Within r²SCAN+rVV10, a Ca atom occupying a Cr lattice site in L12 CrPt3 (1 in 8) is found to have a density of states within about 0.4 eV of the Fermi energy of 1.081 states/eV per atom, a near-EF spin polarization of 44.86 % and a largest local magnetic moment (spin contribution) of 3.161 μ_B. Within r²SCAN, O substituting for N (next to 2 Nb and 4 Ti) in Ti3Nb2C2N3 (space group I4/mmm) (1 in 15) is found to have a density of states within about 0.4 eV of the Fermi energy of 0.378 states/eV per atom. Within HSE, the neutral Pt self-interstitial in Sr6RhPt (space group No. 163) (32-atom cell) is found to have a density of states within about 0.4 eV of the Fermi energy of 0.488 states/eV per atom. Within HSE, Sc3Au2CuZn3 (space group No. 157) is found to have a density of states within about 0.4 eV of the Fermi energy of 0.520 states/eV per atom. Within r²SCAN, a Ni atom occupying an Al lattice site (site 1 of 6) in ordered Ta0.25Nb0.75Al3 (space group No. 10) (1 in 24) is found to have a density of states within about 0.4 eV of the Fermi energy of 0.299 states/eV per atom, a near-EF spin polarization of -16.56 %, a cell spin magnetic moment of 1.347 μ_B and a largest local magnetic moment (spin contribution) of 0.747 μ_B. Within HSE, a Li atom occupying an Ir lattice site in IrO2 (space group No. 136) (1 in 8) is found to have a density of states within about 0.4 eV of the Fermi energy of 0.280 states/eV per atom. Within r²SCAN, SrPtIn (space group Pnma) is found to have a density of states within about 0.4 eV of the Fermi energy of 0.497 states/eV per atom. A neutral Sn antisite on the Ag site (12-fold site) in Ag5InSn (space group No. 123) (28-atom cell) was studied in GGA-PBEsol (remark: doubtful), where its density of states within about 0.4 eV of the Fermi energy equals 0.329 states/eV per atom. HfNiP (space group No. 187) was studied in HSE, where its density of states within about 0.4 eV of the Fermi energy equals 0.386 states/eV per atom. Within MS-B86bl, W substituting for Hf (site 3 of 3) in Hf6VCN6 (space group I4/mmm) (16.7% W) is found to have a density of states within about 0.4 eV of the Fermi energy of 0.418 states/eV per atom. Co2Pt3Cu7 (space group No. 65) was studied in r²SCAN, where its density of states within about 0.4 eV of the Fermi energy equals 0.503 states/eV per atom, its near-EF spin polarization equals -37.17 %, its largest local magnetic moment (spin contribution) equals 2.106 μ_B and its excess enthalpy over a mechanical mixture of Cmmm Co5Cu7 and Cmmm Pt5Cu7 equals -51.07 meV atom⁻¹. Within BEEF-vdW, a Ni atom occupying an Ir lattice site in La2Ir3Ga (space group No. 166) (1 in 12) is found to have a density of states within about 0.4 eV of the Fermi energy of 0.565 states/eV per atom. A Sb atom occupying a Mo lattice site (site 3 of 4) in TaMo4Se10 (space group No. 1) (1 in 8) was studied in r²SCAN+D3(BJ), where its density of states within about 0.4 eV of the Fermi energy equals 0.252 states/eV per atom. Within HSE03, a Bi atom occupying a Te lattice site (site 2 of 3) in Hf2NbS3Te3 (space group No. 156) (1 in 12) is found to have a density of states within about 0.4 eV of the Fermi energy of 0.391 states/eV per atom. A Cd atom occupying a Sb lattice site (site 2 of 3) in Ba2Rh3PdSb4 (space group No. 21) (1 in 12) was studied in GGA-PBEsol, where its density of states within about 0.4 eV of the Fermi energy equals 0.649 states/eV per atom. A neutral vanadium vacancy (site 1 of 2) in Zn2V3MnO8 (space group No. 12) (28-atom cell) was studied in HSE (remark: doubtful: the run may have ended in a false, metastable or unconverged electronic or spin state), where its density of states within about 0.4 eV of the Fermi energy equals 0.081 states/eV per atom, its near-EF spin polarization equals 32.54 %, its cell spin magnetic moment equals 1.476 μ_B and its largest local magnetic moment (spin contribution) equals 2.850 μ_B. FeAl (space group No. 74) was studied in SOGGA11, where its density of states within about 0.4 eV of the Fermi energy equals 0.986 states/eV per atom, its near-EF spin polarization equals -9.78 % and its largest local magnetic moment (spin contribution) equals 1.515 μ_B. In the lab, FeAl (Pm-3m) shows an ordered moment of 0 μB (for Fe). Au substituting for Ni in Ni2In3 (space group P-3m1) (1 in 12) was studied in GGA-PBEsol, where its density of states within about 0.4 eV of the Fermi energy equals 0.329 states/eV per atom. Within v2-sregTM, a neutral Zn vacancy (next to 2 Co and 8 Zn) in MgCoZn11 (space group P-1) (26-atom cell) is found to have a density of states within about 0.4 eV of the Fermi energy of 0.351 states/eV per atom. Within GGA-PBEsol, a Mg atom occupying a Ru lattice site in CsCl-type TiRu (1 in 16) is found to have a density of states within about 0.4 eV of the Fermi energy of 0.355 states/eV per atom. Within r²SCAN+rVV10, CaPd4Ge2 (space group No. 136) is found to have a density of states within about 0.4 eV of the Fermi energy of 0.434 states/eV per atom. Within r²SCAN, neutral N at an interstitial site in Sr2MgZn4Si3 (space group No. 115) (30-atom cell) is found to have a density of states within about 0.4 eV of the Fermi energy of 0.242 states/eV per atom. Within GGA-PBEsol, Ag2Ga3Al6 (space group No. 166) is found to have a density of states within about 0.4 eV of the Fermi energy of 0.351 states/eV per atom. Within LDA, TiMoGe (space group No. 62) is found to have a density of states within about 0.4 eV of the Fermi energy of 0.564 states/eV per atom. Within rVV10, a Br atom occupying a Se lattice site (6-fold site) in Bi3Se4 (space group No. 166) (1 in 16) is found to have a density of states within about 0.4 eV of the Fermi energy of 0.458 states/eV per atom. A neutral Ta antisite on the Mo site in Ta7Mo (space group No. 166) (32-atom cell) was studied in GAM, where its density of states within about 0.4 eV of the Fermi energy equals 1.148 states/eV per atom. Within mBEEF, P substituting for N in Zr2InN (space group P21/m) (1 in 8) is found to have a density of states within about 0.4 eV of the Fermi energy of 0.517 states/eV per atom. Ti5Te4 (space group I4/m) was studied in SG4, where its density of states within about 0.4 eV of the Fermi energy equals 0.808 states/eV per atom. A Ga atom occupying a Sn lattice site (next to 2 Ag and 5 Au) in Au7AgIn6Sn2 (space group No. 25) (1 in 4) was studied in r²SCAN, where its density of states within about 0.4 eV of the Fermi energy equals 0.311 states/eV per atom. A15 Nb3Sn (space group Pm-3n) was studied in r²SCAN+rVV10, where its density of states within about 0.4 eV of the Fermi energy equals 1.086 states/eV per atom. Pt substituting for Au in Ca5Au2Sn (space group Fmmm) (1 in 8) was studied in HSEsol, where its density of states within about 0.4 eV of the Fermi energy equals 0.468 states/eV per atom. The neutral Sn self-interstitial in NbSn2S6 (space group No. 148) (36-atom cell) was studied in r²SCAN, where its density of states within about 0.4 eV of the Fermi energy equals 0.268 states/eV per atom.